Computed values

In experiments on CsPbI3 (Pnma), the volume is 44.39 Å³/atom (293 K, diffraction). r²SCAN predicts that CsPbI₃ in No. 127 has a volume of 49.5 Å³/atom.
r²SCAN gives In₅N₂Sb₃ in No. 44 a formation energy of 0.03 eV/atom.
rev-vdW-DF2 predicts that WTiS₂Se₂ in No. 187 (+2.4% biaxial strain in the (0001) plane) (remark: doubtful: the average over energy may be far from the value at the Fermi level itself, and can even change the other way) has a density of states within about 0.2 eV of the Fermi level of 0.535 states/eV per atom.
r2SCAN+rVV10 predicts that RuTeCl in No. 2 (remark: doubtful: the cells may differ in a second way, such as a distortion that only some of them made, so their differences needn't come from the stated change) has a calculated band gap of 0.00 eV.
vdW-DF2 predicts that Nb₃SnS₅Se₃ in No. 156 (at 2 GPa) has a density of states within about 0.4 eV of the Fermi level of 0.518 states/eV per atom.
r²SCAN gives Mo2Cr3C2 in C2/m a lattice constant a of 8.458 Å, a lattice constant b of 2.862 Å, a lattice constant c of 6.625 Å, a density of 8.455 g/cm³, a mean distance to the nearest neighbour of 2.096 Å and a β of the conventional cell of 114.4 °.
r²SCAN predicts that CrCuAl in I4mm (remark: not the ground state; doubtful) has an elastic constant C44 of 118.8 GPa.
HSE06 predicts that CrAlF₆ in No. 225 (on the lattice of MoAlF6) has a calculated band gap of 4.84 eV.